AlBSb2 [R3m, No. 160], under biaxial strain of +2.25% in the (0001) plane, other dimensions fixed | r2SCAN meta-GGA | average distance from each atom to its closest neighbor: 2.426 angstrom | smallest first-neighbour distance of boron: 2.307 angstrom | longest B–neighbour distance in the first coordination sphere: 2.486 angstrom
β-cristobalite SiO2 [I-42d] | SevenNet-l3i5 (machine-learned potential) | atomic volume: 16 Å³/atom; vs measured: SiO2 (P3221): volume 12.57 Å³/atom (diffraction)
Cu2CoSnSe4 [Fmm2], +2.25% shear strain between [100] and [010] | DFT-LDA | magnetic moment per atom: 0.0 μ_B/atom
GaAlN2 [P3m1, No. 156], -2% (0001) biaxial strain | DFT (PBE) | calculated energy gap: 2.9 eV